Simulation summary

Within DFT (PBEsol), C₄GeSi₃Ta₂ in R3m (6 GPa) is found to have an electronic density of states near the Fermi level (within about 0.2 eV) of 0.300 states/eV per atom. Within DFT (PBEsol), CdHgSeTe in I2₁2₁2₁ is found to have a bulk modulus of 46 GPa. RbNaZn2As2 in P-3m1 was studied in r2SCANh, where its calculated bandgap energy equals 1.34 eV. Experiment gives Sr3Fe2O5 (Immm) at ambient pressure an ordered moment of 2.76 μB (for Fe, 1.4 K, neutron powder diffraction). Within LDA+U, strontium iron oxide (Sr₃Fe₂O₅) in Immm (2 GPa) is found to have an electronic density of states near the Fermi level (within about 0.2 eV) of 0.087 states/eV per atom, a DOS spin polarization near EF of 59.40 % and a largest atomic spin magnetic moment of 3.666 Bohr magnetons. Measurements on unstrained MnCo2Al (Fm-3m) find a saturation moment per atom of 1 μB. Within r2SCAN+rVV10, MnCo2Al in Fm-3m (-0.8% biaxial strain in the (001) plane) is found to have a total magnetic moment per atom of 1.03 μB/atom. barium arsenide (BaAs) in P-6m2 was studied in SG4, where its bulk modulus equals 35 GPa. AsSbSnZn in R3m was studied in PET-OMat-S (machine-learned potential), where its shear modulus (VRH average) equals 19.33 GPa, its VRH Young's modulus equals 49.95 GPa, its c11 equals 79.48 GPa, its c12 equals 25.88 GPa, its c13 equals 19.17 GPa and its c33 equals 73.70 GPa. GePtSiZr in Pmn2₁ was studied in DFT (PBEsol), where its cell volume per atom equals 16.6 Å^3/atom. HfIn₃Ir₃Mg₃Zr₂ in Imm2 was studied in DFT (PBEsol) (remark: doubtful), where its reciprocal of the direction-averaged inverse hole effective mass equals 0.561 m₀. Within HSE06 hybrid DFT, MgTiCuZn intermetallic in F-43m (10 GPa) is found to have a calculated bandgap energy of 0.00 eV. BaSrPt2O6 in Amm2 was studied in DD-r2SCANH, where its calculated bandgap energy equals 2.51 eV. Within r2SCAN meta-GGA, magnesium zinc selenide (MgZn₃Se₄) in Pm is found to have a reciprocal of the direction-averaged inverse hole effective mass of 0.402 m₀. Within r2SCAN meta-GGA, Na4ZnAs2 in R-3m is found to have a ΔHf of -0.56 eV atom⁻¹. CoIr₃S₄Sb₄ in R3 was studied in BLYP+U, where its cell volume per atom equals 19.9 Å^3/atom. Within HSE06 hybrid DFT, IrCu₂ intermetallic in Immm is found to have a minimum optical phonon frequency ω_min at the Γ point (imaginary modes negative) of 118.7 cm^-1. Within r2SCAN+D3(BJ), 1T-NbTe₂ (+2.25% uniaxial deformation along [11-20], cell otherwise fixed) is found to have an electronic density of states near the Fermi level (within about 0.2 eV) of 0.649 states/eV per atom, a mean Fermi velocity ⟨vF⟩ of 4.372 10⁵ m/s, a total energy per atom referenced to zero strain of 4.414 meV/atom and an axial stress under uniaxial loading (tensile positive) of 2.322 GPa. Within r2SCAN meta-GGA, IrPtRh₂ intermetallic in P2/m is found to have a cell volume per atom of 14.2 Å^3/atom. Within DFT (PBEsol), Ba2PCl in R-3m is found to have a calculated bandgap energy of 1.03 eV. Within r2SCAN meta-GGA, Al₂As₆Ga₅P in R3m is found to have a cell volume per atom of 22.4 Å^3/atom. Measurements on SrAg2Sn2 (I4/mmm) find a volume of 25.58 Å³/atom (diffraction). Within DFT (PBEsol), SrAg₂Sn₂ intermetallic in I4/mmm is found to have a cell volume per atom of 24.9 Å^3/atom. Measurements on CaCl2 (Pnnm) find a formation enthalpy of -795.7 kJ/mol (298 K, experimental value from the JANAF tables). PbCl2-type CaCl₂ was studied in PET-MAD-S 1.6 (machine-learned potential), where its ΔHf equals -2.70 eV atom⁻¹. Within r2SCAN meta-GGA, LaAuCuGa in R3m is found to have a cell volume per atom of 21.1 Å^3/atom. Within DFT (PBEsol), WRuCu₂ intermetallic in I-4m2 is found to have a minimum optical phonon frequency ω_min at the Γ point (imaginary modes negative) of 142.7 cm^-1. Cs₂SSe₄Ta₂Te in P1 was studied in DFT (PBEsol), where its calculated bandgap energy equals 0.00 eV.